Within r2SCAN meta-GGA, monoclinic SnV$_{5}$La$_{3}$O$_{14}$ (C2, No. 5) is found to have a largest spin moment on one atom of 1.820 μB. monoclinic CoFeB$_{2}$ (P2$_{1}$/m, No. 11) was studied in r2SCAN meta-GGA (remark: doubtful), where its largest spin moment on one atom equals 1.370 μB. tetragonal Nb$_{2}$CoO$_{6}$ (P4$_{2}$/mnm, No. 136) was studied in PBE+U, where its largest spin moment on one atom equals 2.638 μB. orthorhombic MnGaSr$_{2}$O$_{5}$F (Pmmm, No. 47) (sheared by +3% between the [100] and [001] axes) was studied in DFT (PBEsol) (remark: not the ground state), where its largest spin moment on one atom equals 2.328 μB, its energy relative to the unstrained cell equals 3.679 meV/atom and its shear stress equals 3.472 GPa. Experimentally, Fe2MgO4 (spinel, Fd-3m) has an ordered moment of 3.89 μB (for Fe, Fe3+ on tetrahedral A site, 14 mol% Mg on A sites, neutron diffraction). Within WC, tetragonal Fe$_{2}$MgO$_{4}$ (I4$_{1}$/amd, No. 141) (uniaxial strain ε = -0.8% along [100]) is found to have a largest spin moment on one atom of 3.857 μB. In experiments on MnPd3 (tetragonal, I4/mmm), the ordered moment is 4.1 μB (for Mn, 77 K). Within DFT (PBE), D023 MnPd3 (I4/mmm) (spins alternating (110) planes) is found to have a largest spin moment on one atom of 3.926 μB and an energy relative to the ferromagnetic start of -17.24 meV per Mn atom. Al1 Bi2 Fe1 O6 (P4/mmm, No. 123) was studied in DFT (PBE) (remark: doubtful), where its largest spin moment on one atom equals 2.288 μB. Experimentally, VLaO3 (phase not stated) has an ordered moment of 1.3 μB (for V, C-type antiferromagnetic phase, approximate). cubic VLaO$_{3}$ (Pm-3m, No. 221) was studied in HSEsol (remark: not the ground state; doubtful), where its largest spin moment on one atom equals 1.772 μB. hexagonal Co$_{12}$Zr$_{2}$P$_{7}$ (P-6, No. 174) was studied in DFT (PBE), where its largest spin moment on one atom equals 0.780 μB. ZnFeSe2 (P-4m2) was studied in rev-vdW-DF2, where its largest spin moment on one atom equals 2.835 μB. When CuGaCr4S8 (F-43m) is measured, the ordered moment is 2.47 μB (for Cr, 2 K, powder neutron diffraction). Within vdW-DF-cx, CuGaCr4S8 (F-43m) is found to have a largest spin moment on one atom of 2.997 μB. Within DFT-LDA, orthorhombic FeMgO$_{2}$ (Pmmm, No. 47) (biaxial ε$_{∥}$ = +1%, (001) plane) is found to have a largest spin moment on one atom of 3.267 μB, an energy relative to the unstrained cell of 1.705 meV/atom and a mean in-plane stress, positive in tension of 3.326 GPa. Measurements on unstrained Al2CoO4 (spinel, Fd-3m) find an ordered moment of 1.9 μB (for Co, collinear, along [001]). Within DFT (PBEsol), cobalt blue (Al$_{2}$CoO$_{4}$) (biaxial ε$_{∥}$ = +2.4%, (001) plane) is found to have a largest spin moment on one atom of 2.327 μB, an energy relative to the unstrained cell of 8.691 meV/atom and a mean in-plane stress, positive in tension of 6.075 GPa. Within DFT (PBE), tetragonal Ag$_{4}$RuCr$_{3}$B$_{2}$ (P4/mbm, No. 127) is found to have a largest spin moment on one atom of 3.560 μB. Within DFT (PBE), rhombohedral VLi$_{8}$O$_{6}$ (R-3, No. 148) (in the Li$_{8}$HfO$_{6}$ lattice) is found to have a largest spin moment on one atom of 0.982 μB. tetragonal MnCdK$_{2}$F$_{6}$ (P4/mmm, No. 123) was studied in r2SCAN meta-GGA, where its largest spin moment on one atom equals 4.600 μB. Within PBE+U, orthorhombic FeK$_{2}$C$_{2}$O$_{6}$ (Fdd2, No. 43) is found to have a largest spin moment on one atom of 3.730 μB. Within DFT (PBEsol), monoclinic FeNa$_{4}$O$_{3}$ (Cc, No. 9) (uniaxial strain ε = +2% along [001]) is found to have a largest spin moment on one atom of 3.022 μB, an energy relative to the unstrained cell of 1.045 meV/atom and a uniaxial stress, positive in tension of 1.117 GPa. Within WC, orthorhombic NbHf$_{2}$FeO$_{8}$ (Cmm2, No. 35) is found to have a largest spin moment on one atom of 3.956 μB. Within HSE06 hybrid DFT, hexagonal V$_{2}$SbTe (P-6m2, No. 187) (remark: not the ground state) is found to have a largest spin moment on one atom of 2.318 μB. cubic Co$_{3}$V$_{3}$B (Fd-3m, No. 227) was studied in DFT (PBE), where its largest spin moment on one atom equals 0.000 μB. Within HSE06 hybrid DFT, VTe (Cmcm) is found to have a largest spin moment on one atom of 2.385 μB. monoclinic CrLaKO$_{3}$ (C2, No. 5) (+2.4% biaxial (001) strain at constant perpendicular cell length) was studied in DFT (PBEsol), where its largest spin moment on one atom equals 2.533 μB, its energy relative to the unstrained cell equals 11.54 meV/atom and its mean in-plane stress, positive in tension equals 4.985 GPa. Within r2SCAN meta-GGA, orthorhombic GaMnKF$_{6}$ (Imma, No. 74) is found to have a largest spin moment on one atom of 4.620 μB. Within PBE+U, Eu2Re3Os (P63/mmc) is found to have a largest spin moment on one atom of 6.630 μB. Within r2SCAN meta-GGA, VSiO4 (I41md) is found to have a largest spin moment on one atom of 1.030 μB. Fe1 O6 Re1 V1 (P4_2nm, No. 102) was studied in PBE+U, where its largest spin moment on one atom equals 3.710 μB. Within vdW-DF-cx, orthorhombic CuRb$_{2}$Cl$_{4}$ (Cmce, No. 64) (biaxial ε$_{∥}$ = +2%, (001) plane) is found to have a largest spin moment on one atom of 0.451 μB. Within PBE+U, CsMn2Ta3O10 (P4/mmm) is found to have a largest spin moment on one atom of 4.680 μB. Within DFT (PBE), Sr2HfMnO6 (P4/mmm) (-1% uniaxial strain along [001]) (remark: not the ground state) is found to have a largest spin moment on one atom of 2.729 μB, an energy relative to the unstrained cell of 1.251 meV/atom and a uniaxial stress, positive in tension of -3.064 GPa. Within DFT (PBE), EuSrHfSnO6 (F-43m) is found to have a largest spin moment on one atom of 6.683 μB. Within DFT (PBEsol), Ba2RuTaO6 (P4/mmm) is found to have a largest spin moment on one atom of 0.481 μB.